Task: estimate the PBE result for cubic Co3 O4 (#227) (remark: doubtful).
Answer: lattice constant a 8.033 Å, density 6.171 g/cm³, mean distance to the nearest neighbour 1.892 Å, shortest distance from O to its first shell of neighbours 1.876 Å and longest distance from O to its first shell of neighbours 1.932 Å
Experimentally, Co3 O4 (Fd-3m) has a = 8.084 Å (cubic) and a density of 6.11 g/cm³ (spinel, X-ray density).

Q: What does WC give for trigonal Pb3 S2 Se1 (#164) (remark: doubtful)?
A: The mean electron effective mass is 0.12 m_e.

Task: estimate the GW (G0W0@PBE) result for trigonal ordered In0.5Sc0.5N (#156).
Answer: calculated band gap 2.21 eV

Task: estimate the PBEsol result for trigonal Al6 Co1 Ir3 (#156).
Answer: formation energy -0.66 eV/atom

Q: What does PBE give for SiGe (Cm) (+2% biaxial strain in the (001) plane)?
A: The volume is 22.8 Å³/atom.

Q: What does PBE give for trigonal Cd2 S2 Se1 Zn1 (#156) (+0.75% biaxial strain in the (0001) plane)?
A: The hole mass (harmonic mean over directions) is 0.322 m_e.

Task: estimate the r2SCAN result for tetragonal ordered PbS0.5Se0.5 (#123) (at 1 GPa).
Answer: lattice constant a 4.276 Å, lattice constant c 6.043 Å, density 7.897 g/cm³, mean distance to the nearest neighbour 3.022 Å, shortest distance from Se to its first shell of neighbours 3.022 Å and longest distance from Se to its first shell of neighbours 3.023 Å

Task: estimate the PBE+U result for tetragonal O6 Pb2 Ti1 Zr1 (#99) (remark: doubtful: it includes the strain energy of another functional's geometry).
Answer: energy relative to the Amm2 structure -7.67 meV/atom

Task: estimate the PET-OMAD-S (machine-learned potential) result for monoclinic Cu1 Zr2 (#12) (-3.6% biaxial strain in the (010) plane, other dimensions held).
Answer: energy relative to the unstrained cell 39.23 meV/atom and mean in-plane stress, positive in tension -10.04 GPa

Q: What does HSE06@PBE give for Pb6Hg2S3Se5 (Pm)?
A: The calculated smallest direct gap is 1.432 eV.

Task: estimate the PBEsol result for orthorhombic Ag1 Al1 (#65) (at 10 GPa).
Answer: volume 15.2 Å³/atom
In experiments on Ag1 Al1 (R-3m) at ambient pressure, the volume is 17.18 Å³/atom (diffraction).

Q: What does PBEsol give for In2Ga3AlN6 (Cm)?
A: The shortest distance from In to its first shell of neighbours is 2.085 Å and the longest distance from In to its first shell of neighbours is 2.177 Å.

Task: estimate the PBE result for hexagonal ordered Ta0.25Nb0.75N (#187) (-0.8% uniaxial strain along [11-20]).
Answer: density of states within about 0.2 eV of the Fermi level 0.195 states/eV per atom, energy relative to the unstrained cell 1.126 meV/atom and uniaxial stress, positive in tension -4.091 GPa

Q: What does r2SCAN give for rhombohedral CsGeI3 (+1% biaxial strain in the (11-20) plane)?
A: The lowest optical phonon at the zone centre (negative if imaginary) is 15.69 cm⁻¹, the mean electronic relative permittivity is 5.087 and the long-wavelength refractive index (mean over directions) is 2.255.

Q: What does PW91 give for tetragonal Nb1 O6 Sr2 Ti1 (#123) (+1.5% uniaxial strain along [100], other dimensions held)?
A: The calculated band gap is 0.00 eV.

Q: What does r2SCAN give for hexagonal Cu1 Sn3 Zr5 (#193)?
A: The formation energy is -0.60 eV/atom.